Simulation summary

compound & space group & case & method & remark & result & measured \\
\hline
ilmenite nickel(II) titanate & - & - & M08-HX & not the ground state & calculated maximum bandgap in the neighbourhood of the Fermi energy 7.814 eV; calculated gap between the highest occupied and lowest unoccupied levels 7.814 eV; highest spin moment of any atom 1.778 μB & ordered moment = 2.3 μB (for Ni, neutron diffraction) \\
orthorhombic K$_{2}$CuBr$_{3}$ & Pnma & Se dopant on a Br site (SeBr) (site 1 of 3), 1 in every 24 substituted & DFT-HSE06 & - & calculated maximum bandgap in the neighbourhood of the Fermi energy 2.270 eV; net μ$_{spin}$ per cell 1 μB; highest spin moment of any atom 0.406 μB & - \\
monoclinic Ca$_{2}$MnTaO$_{6}$ & P2$_{1}$/m & neutral Ca vacancy (VCa) (site 2 of 2), 40 atoms/cell & DFT-HSE06 & - & calculated maximum bandgap in the neighbourhood of the Fermi energy 0.517 eV; calculated gap between the highest occupied and lowest unoccupied levels 0.000 eV; net μ$_{spin}$ per cell 14 μB; highest spin moment of any atom 3.547 μB & - \\
AgMnBr3 & C2/m & neutral Br vacancy (site 2 of 2), 30-atom cell & DD-r2SCANH & - & calculated maximum bandgap in the neighbourhood of the Fermi energy 2.067 eV; calculated gap between the highest occupied and lowest unoccupied levels 1.270 eV; net μ$_{spin}$ per cell 29 μB; highest spin moment of any atom 4.577 μB & - \\
hexagonal Y$_{3}$CuSiS$_{7}$ & P6$_{3}$ & Te dopant on a S site (TeS) (site 1 of 3), 1 in every 28 substituted & DFT-HSE06 & - & calculated maximum bandgap in the neighbourhood of the Fermi energy 2.764 eV; calculated gap between the highest occupied and lowest unoccupied levels 2.764 eV & - \\
MgO2 & Pa-3 & - & MS1 & - & calculated maximum bandgap in the neighbourhood of the Fermi energy 5.026 eV; calculated gap between the highest occupied and lowest unoccupied levels 5.026 eV & MgO2 (Pa-3): optical gap = 4.41 eV (nanostructure, UV-Vis absorption) \\
trigonal Ba$_{3}$Ti$_{2}$PbO$_{9}$ & P$\bar{3}$m1 & neutral Ba vacancy (VBa) (site 2 of 2), 30 atoms/cell & r2SCAN+rVV10 & - & calculated maximum bandgap in the neighbourhood of the Fermi energy 2.036 eV; calculated gap between the highest occupied and lowest unoccupied levels 0.000 eV & - \\
HfSn$_{2}$PtSe$_{8}$ & - & Sb dopant on a Sn site (SbSn) (site 2 of 2) in a sheet, 1 in every 6 substituted & BEEF-vdW & - & calculated maximum bandgap in the neighbourhood of the Fermi energy 0.424 eV; calculated gap between the highest occupied and lowest unoccupied levels 0.000 eV & - \\